Compound & Space group & System & Functional & Remark & Result & observed \\
\hline
skippenite (Bi2Se2Te) & R-3m & S substituting for Se, site fraction 1/14 & vdW-DF2 & - & computed widest gap near the Fermi level 0.754 eV; computed gap between filled and empty levels 0.754 eV & undoped Bi2Se2Te (alloy, R-3m): band gap 0.25 eV (ARPES at 10-80 K) \\
SrLa2P2N6 & P-1 & neutral P-site vacancy, supercell size: 33 atoms & HSE06 & - & computed widest gap near the Fermi level 1.978 eV; computed gap between filled and empty levels 1.978 eV; net spin moment of the cell 1 μB; largest spin moment on one atom 0.194 μB & - \\
SrAs & P-6m2 & neutral He at an interstitial site, supercell size: 32 atoms & HISS & - & computed widest gap near the Fermi level 0.891 eV; computed gap between filled and empty levels 0.891 eV & - \\
Sn2CN2O & Pccn & Br substituting for O, site fraction 1/8 & HSE06 & doubtful: the cell isn't fully relaxed & computed widest gap near the Fermi level 0.981 eV; computed gap between filled and empty levels 0.981 eV; net spin moment of the cell 1 μB; largest spin moment on one atom 0.081 μB & - \\
GeSe2 & I-42d & W substituting for Ge, site fraction 1/10 & GW (G₀W₀@r2SCAN) & doubtful & computed widest gap near the Fermi level 1.246 eV & undoped GeSe2 (amorphous): optical gap 2.18 eV (298 K, Tauc gap) \\
Ga3Al3P2As4 & Pmm2 & Si substituting for As (next to 1 Al and 3 Ga), doped with 12.5% silicon & PBEsol & - & computed widest gap near the Fermi level 0.807 eV; computed gap between filled and empty levels 0.000 eV & - \\
Sr2BeP2 & Cmc2_1 & - & HSE06 & - & computed widest gap near the Fermi level 0.281 eV; computed gap between filled and empty levels 0.281 eV & - \\
YCd2BiO6 & R3 & neutral Cd vacancy (site 1 of 2), 40-atom cell & M05-2X & - & computed widest gap near the Fermi level 2.846 eV; computed gap between filled and empty levels 1.278 eV; net spin moment of the cell 2 μB; largest spin moment on one atom 0.376 μB & - \\
ZnInF5 & C2/c & neutral He interstitial, 28-atom cell & PBEsol & - & computed widest gap near the Fermi level 3.089 eV; computed gap between filled and empty levels 3.089 eV & - \\
hexagonal Mg3BN3 & - & Se substituting for B, site fraction 1/8 & CAM-B3LYP & doubtful & computed widest gap near the Fermi level 4.469 eV & - \\
thortveitite-type Sc2Si2O7 & - & - & HISS & - & computed widest gap near the Fermi level 7.412 eV; computed gap between filled and empty levels 7.412 eV & - \\
La3ScO6 & Amm2 & Cl substituting for O (next to 2 Sc), site fraction 1/18 & DSH & doubtful: the k-mesh, or the interpolation on it, may be too coarse & computed widest gap near the Fermi level 4.851 eV; computed gap between filled and empty levels 1.258 eV & - \\